Q: What does PET-MAD-S 1.6 (machine-learned potential) give for Ta3CSe3 (space group R-3) (remark: doubtful: it includes the strain energy of another functional's geometry)?
A: The formation energy from the elements is -0.81 eV atom⁻¹.

Q: What does rVV10 give for tetragonal KAuC2 (space group P4/mmm, #123) (remark: doubtful: it includes the strain energy of another functional's geometry)?
A: The formation energy from the elements is 0.07 eV atom⁻¹.

Q: What does PET-OMat-S (machine-learned potential) give for an ultrathin sheet of trigonal AgInP2Se6 (space group P-31c, #163) (1-layer slab) (remark: doubtful: it includes the strain energy of another functional's geometry)?
A: The formation energy from the elements is -0.23 eV atom⁻¹.

Task: estimate the PET-OMat-S (machine-learned potential) result for Sr6InAl (space group I4/mmm).
Answer: formation energy from the elements -0.13 eV atom⁻¹

Q: What does PET-OMat-S (machine-learned potential) give for tetragonal Ti3Fe2Ga (space group P4/mmm, #123)?
A: The formation energy from the elements is -0.40 eV atom⁻¹.

Q: What does PBEsol give for tetragonal KNaNbOF5 (space group P4/nmm, #129)?
A: The formation energy from the elements is -3.04 eV atom⁻¹.

Task: estimate the rVV10 result for an ultrathin sheet of monoclinic Zr2SSeTe2 (space group Pm, #6) (1-layer slab).
Answer: formation energy from the elements -1.07 eV atom⁻¹

Q: What does r2SCAN give for tetragonal Ta3NbRu4 (space group P4/mmm, #123)?
A: The formation energy from the elements is -0.34 eV atom⁻¹.

Q: What does PET-OMat-S (machine-learned potential) give for tetragonal ZrV2B2 (space group I4/mmm, #139)?
A: The formation energy from the elements is -0.63 eV atom⁻¹.

Q: What does r2SCAN give for MoSi2-type OsAl2?
A: The formation energy from the elements is -0.66 eV atom⁻¹.

Task: estimate the PET-OMat-S (machine-learned potential) result for hexagonal Ba2SrAg6 (space group P6/mmm, #191).
Answer: formation energy from the elements -0.30 eV atom⁻¹

Q: What does PET-OMAD-S (machine-learned potential) give for orthorhombic VW5Mo6 (space group Immm, #71)?
A: The formation energy from the elements is -0.04 eV atom⁻¹.

Task: estimate the r2SCAN result for Ba2Ru2AsPF2 (space group Imma).
Answer: formation energy from the elements -2.18 eV atom⁻¹

Task: estimate the r2SCAN result for PbSnO3 (space group R3c).
Answer: formation energy from the elements -1.61 eV atom⁻¹

Task: estimate the MACE-MPA-0 (machine-learned potential) result for monoclinic K2PdCdHgCl8 (space group Cm, #8).
Answer: formation energy from the elements -1.23 eV atom⁻¹

Q: What does WC give for orthorhombic In2AlAs3 (space group C2221, #20) (remark: doubtful: it includes the strain energy of another functional's geometry)?
A: The formation energy from the elements is -0.30 eV atom⁻¹.

Task: estimate the r2SCAN result for trigonal CsZnInCl6 (space group P312, #149).
Answer: formation energy from the elements -1.61 eV atom⁻¹

Task: estimate the PET-MAD-S 1.6 (machine-learned potential) result for rhombohedral barium hexafluorotitanate (space group R-3m, #166).
Answer: formation energy from the elements -4.01 eV atom⁻¹

In experiments on Ir2S3 (Pbcn), the formation enthalpy is -240 kJ/mol, or -0.49 eV/atom (298 K, thermochemical tables).
Task: estimate the LDA result for orthorhombic iridium(III) sulfide (space group Pbcn, #60) (remark: doubtful: it includes the strain energy of another functional's geometry).
Answer: formation energy from the elements -0.62 eV atom⁻¹

Task: estimate the PBEsol result for tetragonal Ba2NiN2 (space group I4/mmm, #139).
Answer: formation energy from the elements -0.50 eV atom⁻¹

Q: What does PET-MAD-S 1.6+D3(BJ) (machine-learned potential) give for a sheet of LaAt3 (space group Cmcm) (1 layer)?
A: The formation energy from the elements is -1.53 eV atom⁻¹.

When Na4UO5 (I4/m) is measured, the formation enthalpy is -2457 kJ/mol (298.15 K).
Task: estimate the HSE06 result for Na4UO5 (space group I4/m).
Answer: formation energy from the elements -2.43 eV atom⁻¹

Q: What does r2SCAN give for monoclinic HfTaCrN3 (space group C2/m, #12) (remark: doubtful)?
A: The formation energy from the elements is -1.22 eV atom⁻¹.

Task: estimate the PBEsol result for Ti5MoRu4 (space group P4/mmm).
Answer: formation energy from the elements -0.62 eV atom⁻¹